DFT results

HfAu2 (space group I4/mmm) by OFR2 → a 3.532 Å, length of lattice vector c 8.655 Å; vs experiment: a = 3.527, c = 8.663 Å (MoSi2 type)
LaAl (space group Cmcm) by DFT-PBEsol → a 9.365 Å, lattice parameter b 7.683 Å, length of lattice vector c 5.658 Å
KSb (space group P21/c) by vdW-DF2 → a 7.404 Å, lattice parameter b 7.147 Å, length of lattice vector c 13.747 Å, β angle 115.56 deg; vs experiment: a = 7.156, b = 6.917, c = 13.355 Å (diffraction, on the paper's own axes)
hambergite (Be2(BO3)(OH)) by r²SCAN0 → a 4.402 Å, lattice parameter b 9.702 Å, length of lattice vector c 12.084 Å; vs experiment: a = 4.436, b = 9.654, c = 12.347 Å (diffraction, on the paper's own axes)
YVO4 (space group I41/amd) by optB86b-vdW → a 7.135 Å, length of lattice vector c 6.288 Å; vs experiment: a = 7.12, c = 6.289 Å (diffraction)
sphalerite-type CdSe by DFT-r2SCAN → a 6.131 Å; vs experiment: a = 6.077 Å (zinc blende, perpendicular to surface, X-ray diffraction)
millerite (NiS) (space group R3m) by rev-vdW-DF2 → a 9.519 Å, length of lattice vector c 3.138 Å; vs experiment: a = 9.616, c = 3.152 Å (millerite)
NiTa2O6 (space group P4_2/mnm) by revTPSS → a 4.750 Å, length of lattice vector c 9.061 Å; vs experiment: a = 4.7, c = 9.1 Å (trirutile)
cubic Zr3N4 by B3LYP → a 6.846 Å; vs experiment: a = 6.74 Å (cubic (c-Zr3N4))
type-IX clathrate Ba6Ge25 by PBE+D3 → a 14.564 Å; vs experiment: a = 14.563 Å (298 K, XRD)
Bi2MnTe4 (space group R-3m) by revPBE (remark: it relaxed far from the starting structure) → a 4.384 Å, length of lattice vector c 52.080 Å; vs experiment: a = 4.314, c = 40.741 Å
OsSb2 (space group Pnnm) by DFT-r2SCAN → a 5.967 Å, lattice parameter b 6.723 Å, length of lattice vector c 3.243 Å; vs experiment: a = 5.912, b = 6.653, c = 3.196 Å (diffraction, on the paper's own axes)
Sc3CrO6 (space group R-3) by revTPSS → a 8.787 Å, length of lattice vector c 10.240 Å; vs experiment: a = 8.82, c = 10.22 Å
PrNi5 (space group P6/mmm) by BEEF-vdW → a 5.021 Å, length of lattice vector c 4.005 Å; vs experiment: a = 4.94, c = 3.97 Å (D2d)
α-MnMoO4 (space group C2/m) by DFT (LDA) (remark: it relaxed far from the starting structure) → a 9.567 Å, lattice parameter b 8.713 Å, length of lattice vector c 7.652 Å, β angle 114.40 deg; vs experiment: a = 10.469, b = 9.516, c = 7.143 Å (single crystal, single-crystal X-ray diffraction, on the paper's own axes)
SmPd2Al3 (space group P6/mmm) by BEEF-vdW → a 5.445 Å, length of lattice vector c 4.267 Å; vs experiment: a = 5.397, c = 4.199 Å (single crystal, 20 K, single-crystal neutron diffraction)